As measured, Se (P21/c) has a volume of 30.28 Å³/atom (diffraction). We ran r2SCAN+D3(BJ) on Se (space group P2₁, No. 4) and found that its volume is 28.4 Å³ per atom.
When BiY₄Sb₃ (space group Cmmm, No. 65) (under an applied pressure of 1 GPa) is calculated with PBEsol, the volume is 28.6 Å³ per atom.